Computed values

With HSE06+D3, we obtain for HgI in P6<sub>3</sub>/mmc, hexagonal a volume per atom of 35.8 Å^3/atom. In the lab, HgI (I4/mmm) shows a volume of 35.39 Å³/atom (diffraction). With r2SCAN+rVV10, we obtain for F<sub>10</sub>Hf<sub>2</sub>K<sub>4</sub>O<sub>2</sub> in Pnnm, orthorhombic a volume per atom of 14.3 Å^3/atom. With r2SCAN+rVV10, we obtain for AsCsSb in I-4, tetragonal a volume per atom of 42.8 Å^3/atom. With r2SCAN meta-GGA, we obtain for SrTe<sub>3</sub>Y<sub>2</sub> in P6<sub>3</sub>/mmc, hexagonal a volume per atom of 31.8 Å^3/atom.